## BaSbAsP (C2)
r2SCAN results
mean density of states in a window of roughly ±0.4 eV centred on E_F: 0.076 states/eV per atom
mixing energy relative to BaSbAs₂ and BaSbP₂ in the C2/m structure: 9.775 meV per atom

## Na₄MgSi₂Se₆ (C2), neutral V_{Na} (site 3 of 4), relative to the pure elements, supercell of 26 atoms
r2SCAN results
defect formation energy: 3.19 eV

## Ca₂ScAg₃ (P4/mmm), neutral Scᵢ, relative to the pure elements, supercell of 24 atoms
PET-OMAD-S (machine-learned potential) results
defect formation energy: 2.92 eV

## PtPbAsO₆ (P312), neutral Pbᵢ, relative to the pure elements, supercell of 27 atoms
r2SCAN results
defect formation energy: 0.82 eV

## K₂MgC₂O₆ (R-3m), Na_{Mg}, 1 out of 4
HISS results
calculated width of the largest electronic gap close to E_F: 7.206 eV
calculated HOMO-LUMO energy gap ΔE_HL: 0.000 eV
total spin moment m_s of the cell: 1 μB
maximum site-projected spin moment: 0.038 μB

## TiCoNiZn (F-43m)
r2SCAN results
formation energy from the elements: -0.32 eV per atom

## SrCuZn (P-62m)
r2SCAN results
lattice parameter a: 7.560 angstrom
c-axis lattice parameter: 4.048 angstrom
D_calc: 5.383 g/cm3
mean distance to the closest neighbouring atom: 2.857 angstrom
average bond length from Cu to its 9 closest atoms: 2.960 angstrom

## Y₂HfGa₂(100) slab (P4/mbm), 14.5 Å slab
PET-OMAD-S (machine-learned potential) results
γ_surf: 1.47 J/m2

## Ba₂IrO₄ (P4/mmm)
HISS results
remark: not the ground state
calculated width of the largest electronic gap close to E_F: 2.516 eV
calculated HOMO-LUMO energy gap ΔE_HL: 2.516 eV
maximum site-projected spin moment: 1.506 μB
lab value: Ba2IrO4 (I4/mmm): band gap 0.11 eV (film, 295 K, optical absorption edge), ordered moment 0.34 μB (for Ir, muon spin rotation)

## Pt₂Pd₄B (Fddd), neutral V_{Pd}, relative to the pure elements, supercell of 28 atoms
PET-OMat-S (machine-learned potential) results
defect formation energy: 1.26 eV

## Mg₅Bi(10-10) slab (P-62m), 14.4 Å slab
r2SCAN results
mean density of states in a window of roughly ±0.2 eV centred on E_F: 0.494 states/eV per atom

## LaIrZn(11-20) slab (P-6m2), 8.6 Å slab
HSEsol results
remark: doubtful: it includes the strain energy of another functional's geometry
γ_surf: 1.08 J/m2

## AgAuIn₂Te₈ (P-1)
PBEsol results
cell volume per atom: 27.8 A^3/atom

## Pt2Ni (I4/mmm), (001) surface, 22.0 Å film
HSEsol results
net spin moment: 0.58 μB/atom

## Sr2FeTaO6 (P21/c), (010) surface, 11.2 Å film
HSE06 results
remark: not the ground state
net spin moment: 0.50 μB/atom

## praseodymium chromate(V) (I4₁/amd), (110) surface, 5.1 Å slab
SOGGA results
mean density of states in a window of roughly ±0.2 eV centred on E_F: 1.142 states/eV per atom
spin polarization near E_F: 100 %
maximum site-projected spin moment: 1.863 μB